DFT results

BaAg6Mg2Ge4O12 (space group #12) / r2SCAN, from the optical spectrum / plasma energy of the free electrons: 3.50 eV
MgPdSn (space group #166) / r2SCAN, from the optical spectrum / plasma energy of the free electrons: 5.52 eV
CsBa5Ta3Nb3O18 (space group #25) / r2SCAN, from the optical spectrum / plasma energy of the free electrons: 3.98 eV
Mg2Pd2GeTe (space group #115) / r2SCAN+rVV10, from the optical spectrum / plasma energy of the free electrons: 4.93 eV
K6O (space group #176) / r2SCAN, from the optical spectrum / plasma energy of the free electrons: 2.54 eV
Pd2Cu5Be5 (space group #123) / r2SCAN, from the optical spectrum / plasma energy of the free electrons: 7.43 eV
Pa2Fe3Co (space group #63), wavelength: 633, thickness: 10 / r2SCAN, from the optical spectrum / plasma energy of the free electrons: 1.88 eV
Lu3AsSeS (space group #44) / r2SCAN+rVV10, from the optical spectrum / plasma energy of the free electrons: 5.45 eV
MoO2F (space group #123) / r2SCAN, from the optical spectrum / plasma energy of the free electrons: 4.45 eV
Pt2GaAl2Ge (space group #62) / r2SCAN, from the optical spectrum / plasma energy of the free electrons: 6.15 eV
BiSn3Te2 (space group #164) / r2SCAN+rVV10, from the optical spectrum / plasma energy of the free electrons: 2.22 eV
PrYTe2 (space group R-3m) / r2SCAN+rVV10, from the optical spectrum / plasma energy of the free electrons: 5.09 eV
Na3W2O7 (space group #136) / r2SCAN+rVV10, from the optical spectrum / plasma energy of the free electrons: 2.88 eV
ordered Sc1.5Al0.5N (space group #194) / r2SCAN, from the optical spectrum / plasma energy of the free electrons: 3.95 eV
CdI2-type iridium ditelluride / r2SCAN, from the optical spectrum / plasma energy of the free electrons: 5.18 eV; vs expt.: plasma energy 4.84 eV (roughly, in the basal plane, at 300 K, by optical reflectance, on a single crystal)
NdAl2C2 (space group P-3m1) / r2SCAN, from the optical spectrum / plasma energy of the free electrons: 4.86 eV
AsSe (space group I4/mmm) / r2SCAN, from the optical spectrum / plasma energy of the free electrons: 4.41 eV
Cs3AgAu3 (space group #63) / r2SCAN, from the optical spectrum / plasma energy of the free electrons: 2.85 eV
Ta3Al2C (space group #213) / r2SCAN, from the optical spectrum / plasma energy of the free electrons: 2.21 eV
Ruddlesden–Popper Sr4V3O10 / r2SCAN, from the optical spectrum / plasma energy of the free electrons: 2.49 eV
Sr2LaY2Se4I2 (space group #166) / r2SCAN+rVV10, from the optical spectrum / plasma energy of the free electrons: 2.77 eV
NaSrCa2Nb4O12 (space group #59) / r2SCAN, from the optical spectrum / plasma energy of the free electrons: 4.09 eV
Ca4NdO5 (space group I4/m) / r2SCAN, from the optical spectrum / plasma energy of the free electrons: 3.57 eV
CsLiYTe3 (space group #63) / r2SCAN, from the optical spectrum / plasma energy of the free electrons: 1.81 eV
Mg2Au (space group #129) / r2SCAN, from the optical spectrum / plasma energy of the free electrons: 7.21 eV
Hf4Ta3Mo4Os (space group R3m), wavelength: 633, thickness: 10 / r2SCAN, from the optical spectrum / plasma energy of the free electrons: 3.54 eV
AgAl (space group #187) / r2SCAN, from the optical spectrum / plasma energy of the free electrons: 6.70 eV
TmPdSn (space group #62) / r2SCAN, from the optical spectrum / plasma energy of the free electrons: 3.99 eV
Cu2H (space group #164) / r2SCAN, from the optical spectrum / plasma energy of the free electrons: 6.90 eV
ZrTaC2 (space group #166) / r2SCAN, from the optical spectrum / plasma energy of the free electrons: 6.23 eV
Bi4Sc2In6Ga4O21 (space group #8) / r2SCAN, from the optical spectrum / plasma energy of the free electrons: 3.97 eV
Cu9Zn7Ga2 (space group #162) / r2SCAN, from the optical spectrum / plasma energy of the free electrons: 8.61 eV